We ran HSE12 on ZrTi$_4$NbN$_6$ (space group P3m1, #156) and found that its atomic volume is 9.9 Å^3/atom. When In2AlNAs2 (space group P3m1) is calculated with PET-MAD-S 1.6 (machine-learned potential), the atomic volume is 22.0 Å^3/atom. When CaRh$_2$TlGe (space group I4mm, #107) (at p = 5 GPa) is calculated with r²SCAN, the atomic volume is 19.2 Å^3/atom. We ran HSE06 on ZrGaAl$_2$ (space group I4/mmm, #139) (at p = 20 GPa) and found that its atomic volume is 15.2 Å^3/atom. When SrMgZn$_2$Si$_2$ (space group P$\bar{3}$m1, #164) is calculated with HSE06, the atomic volume is 20.4 Å^3/atom. When L12 Pd$_3$Sn is calculated with PBEsol, the atomic volume is 15.7 Å^3/atom. Experimentally, Pd3Sn (Pm-3m) has a volume of 15.71 Å³/atom (diffraction). We ran r²SCAN on In$_6$P$_3$AsSb$_2$ (space group P3m1, #156) and found that its atomic volume is 29.2 Å^3/atom. When HfPdAl$_2$ (space group P4/mmm, #123) is calculated with SevenNet-0 (machine-learned potential), the atomic volume is 16.8 Å^3/atom. We ran PBEsol on LaLuSbTe (space group R3m, #160) and found that its atomic volume is 29.8 Å^3/atom. We ran Stillinger-Weber (force field) on Cd$_3$Zn$_2$STe$_4$ (space group Cm, #8) ((010) biaxial strain, ε = -2.4%) and found that its atomic volume is 28.8 Å^3/atom. We ran PBEsol on alpha-copper indium selenide and found that its atomic volume is 24.1 Å^3/atom. When it is measured, the volume is 24.30 Å³/atom (293 K, diffraction). We ran HSE12 on LaTaC$_2$ (space group R$\bar{3}$m, #166) and found that its atomic volume is 14.5 Å^3/atom. When Li$_3$H$_3$P$_2$ (space group Pm, #6) is calculated with r²SCAN, the atomic volume is 14.5 Å^3/atom. When BaRuPb2O6 (space group R-3) is calculated with BLYP, the atomic volume is 17.1 Å^3/atom. We ran r²SCAN on BeZnSe$_2$ (space group P$\bar{4}$m2, #115) and found that its atomic volume is 19.9 Å^3/atom. We ran PBEsol on KSbTe$_2$ (space group P4mm, #99) and found that its atomic volume is 38.2 Å^3/atom.